Computed values

1. tetragonal intermetallic LaGa₃Al (I4mm): r²SCAN mean atomic volume 21 Å³/atom
2. rhombohedral potassium zirconium sulfide KZr₄S₈ (R-3m): r²SCAN+rVV10 mean atomic volume 27 Å³/atom
3. TiNiPd2Pt2 (Pmc21): r²SCAN mean atomic volume 14 Å³/atom
4. CsPdPaSe3 (P21/m): r²SCAN+rVV10 mean atomic volume 30 Å³/atom
5. tetragonal yttrium ruthenium germanide YRu₂Ge₂ (I4/mmm): r²SCAN mean atomic volume 18 Å³/atom [experiment: volume 17.56 Å³/atom (diffraction)]
6. cubic intermetallic LaZn₁₃ (Fm-3c): r²SCAN mean atomic volume 16 Å³/atom
7. monoclinic C₇H₄N₃OTl (P2₁/c): r²SCAN+rVV10 mean atomic volume 12 Å³/atom
8. rhombohedral MgLiSeI (R3m): r²SCAN+rVV10 mean atomic volume 28 Å³/atom
9. orthorhombic BeCs₂GeTe₄ (Fddd): r²SCAN+rVV10 mean atomic volume 39 Å³/atom
10. cubic intermetallic MnCo₃ (Pm-3m): r²SCAN mean atomic volume 12 Å³/atom
11. orthorhombic titanium antimonide Ti₃Sb (Pmmn): r²SCAN mean atomic volume 18 Å³/atom [experiment: Ti3Sb (Pm-3n): volume 17.76 Å³/atom (diffraction)]
12. hexagonal gallium vanadium oxide GaVO₃ (P6₃/mmc): r²SCAN+U mean atomic volume 10 Å³/atom
13. C28H32B2N8O2S4U (P-1): r²SCAN+rVV10 mean atomic volume 10 Å³/atom
14. trigonal sodium silver neptunium chloride NaAgNpCl₆ (P-31c): r²SCAN+rVV10 mean atomic volume 26 Å³/atom
15. RbKAg2Po2 (P-3m1): r²SCAN+rVV10 mean atomic volume 34 Å³/atom
16. La2Pd3PtSn4 (P-4m2): r²SCAN mean atomic volume 23 Å³/atom
17. YGeSe (P4/nmm): r²SCAN mean atomic volume 23 Å³/atom
18. monoclinic AgGeTeS (Cm): r²SCAN+rVV10 mean atomic volume 25 Å³/atom
19. tetragonal barium silver arsenide BaAg₆As₂ (P4/mmm): r²SCAN mean atomic volume 21 Å³/atom
20. tetragonal intermetallic TiAu₂ (I4/mmm): r²SCAN mean atomic volume 17 Å³/atom [experiment: volume 16.74 Å³/atom (diffraction)]
21. BaIrZn3 (Pm-3m): r²SCAN mean atomic volume 23 Å³/atom
22. tetragonal magnesium iron arsenide MgFeAs (P4/nmm): r²SCAN mean atomic volume 16 Å³/atom
23. trigonal Hf₆ON (P-31c): r²SCAN mean atomic volume 17 Å³/atom
24. orthorhombic calcium zinc antimonide Ca₁₁ZnSb₉ (Iba2): r²SCAN+rVV10 mean atomic volume 29 Å³/atom